Simulation summary

crystal	space group	case	method	remark	result	experiment
TiZn2Si	#123	-	LDA	without LO-TO splitting	highest-frequency Γ mode without LO–TO splitting 351 cm-1	-
CaCu4Cd	#216	-	PBEsol	without LO-TO splitting	highest-frequency Γ mode without LO–TO splitting 260 cm-1	-
CsTlCuAgBr3Cl	P1	-	DD-r2SCANH	-	calculated band gap E_g 5.0 eV	-
Mo2GaC MAX phase	P63/mmc	+2% biaxial strain in the (0001) plane	MACE-MPA-0 (machine-learned potential)	without LO-TO splitting	highest-frequency Γ mode without LO–TO splitting 354 cm-1	-
ordered Mg0.5Hg0.5Te	#122	-	r2SCAN-L	-	volume 35 Å3/atom	-
Pd2ZnAl	#225	-	PBEsol	-	DOS within ~0.4 eV of E_F 0.375 states/eV per atom; ω_max(Γ) of the simulation cell 289.6 cm-1	-
BaMg4Sn2Si	#123	-	r²SCAN	-	DOS within ~0.2 eV of E_F 0.155 states/eV per atom	-
Ga2AlN3	#119	uniaxial [110] strain of -0.8%	LAK	-	strain energy per atom 0.613 meV/atom; stress along the uniaxial loading direction (positive for tension) -1.685 GPa	-
Cd3Hg2STe4	R3m	-	HSE06	-	formation energy from the elements -0.5 eV per atom	-
MgPdAgIn	#216	-	r²SCAN	-	DOS within ~0.2 eV of E_F 0.281 states/eV per atom; average v_F 12.54 10⁵ m/s; Drude plasma energy ħω_p averaged over directions 8.162 eV; ρ_0λ averaged over transport directions 9.328 10⁻¹⁶ Ω m²	-
InCoCu2Sn8	#139	-	PBEsol	-	lowest ω_opt(Γ) (< 0 if imaginary) 44.57 cm-1	-
Ti2ZrNi4Sb4	#121	under +1.5% shear between [100] and [001]	LDA	-	calculated minimum direct band gap 1.064 eV	-
B4 MgSe	-	-	PBEsol	without LO-TO splitting	highest-frequency Γ mode without LO–TO splitting 289 cm-1	-
Na3Ag3Sb2	#166	uniaxial [0001] strain of -1%	HSE06	-	volume 26 Å3/atom	-
stannite-type Cu2MnSnSe4	-	(001) biaxial strain, ε_∥ = +2%, ε_⊥ = 0	r²SCAN	-	mean nearest-neighbour distance 2.487 Å; minimum first-shell distance around Cu 2.451 Å; longest Cu–X distance (X = first-shell neighbor) 2.451 Å	-
Sn4SSeTe2	#160	(11-20) biaxial strain, ε = +3.6%	SOGGA	doubtful: the cells may differ in a second way, such as a distortion that only some of them made, so their differences needn't come from the stated change	strain energy per atom 18.25 meV/atom	-
Mn2Pt3	I4/mmm	-	PBEsol	not the ground state	lowest ω_opt(Γ) (< 0 if imaginary) 71.25 cm-1	-
Ba5In	#123	(100) biaxial strain, ε_∥ = +2.4%, ε_⊥ = 0	PBEsol	-	DOS within ~0.2 eV of E_F 1.505 states/eV per atom; strain energy per atom 4.777 meV/atom; avg. in-plane stress (+ = tension) 0.608 GPa	-
RbKTl2BrCl3	#6	-	LDA	-	formation energy from the elements -1.5 eV per atom	-
W2V3	#69	same cell size and shape as Ta2V3	r²SCAN	-	lowest ω_opt(Γ) (< 0 if imaginary) 84.33 cm-1	-
Si2CGe	#122	(001) biaxial strain, ε = -2.25%	HSE06	-	calculated minimum direct band gap 1.330 eV	-
Mn2CoGa	#216	(001) biaxial strain, ε_∥ = +3.6%, ε_⊥ = 0	r²SCAN	-	total magnetic moment per atom 2.0 μB/atom	unstrained Mn2CoGa (F-43m): saturation moment per atom 0.525 μB (5 K, magnetometry)
V8Pd	I4/mmm	at 4.5 GPa	r²SCAN	-	volume 13 Å3/atom	-
AgHSe	#39	(100) biaxial strain, ε_∥ = +3%, ε_⊥ = 0	HSE06+D3(BJ)	doubtful: it relaxed to a cell whose proportions differ from the given one's by over 8%; without LO-TO splitting	highest-frequency Γ mode without LO–TO splitting 2369 cm-1	-
RbBC	#194	-	PET-OMAD-S (machine-learned potential)	-	C44 63.24 GPa; polycrystalline Poisson's ratio ν (Hill average) 0.159; longitudinal acoustic velocity (polycrystalline average) 7.551 km/s; transverse sound velocity v_t of the polycrystalline aggregate 4.808 km/s; Debye temperature from elastic constants 677.8 K	-
CaAuZn2Si	#107	uniaxial [100] strain of -2.4%	HSE06	-	lowest ω_opt(Γ) (< 0 if imaginary) 91.80 cm-1	-
InGa2AlAs4	I-4	-	PBEsol	without LO-TO splitting	highest-frequency Γ mode without LO–TO splitting 339 cm-1	-
Na2TeO4	#121	-	HSE06	-	calculated band gap E_g 4.7 eV	-
Ga3Al3P2Sb4	#156	-	LDA	-	volume 25 Å3/atom	-
ZnNi2Ga	#225	-	PBEsol	-	DOS within ~0.2 eV of E_F 0.542 states/eV per atom; average v_F 5.893 10⁵ m/s	-
C15 LaCo2	-	-	PBEsol	-	total magnetic moment per atom 0.1 μB/atom	-
Zr2PtSe3STe2	#8	-	PET-OMat-S+D3(BJ) (machine-learned potential)	-	volume 24 Å3/atom	-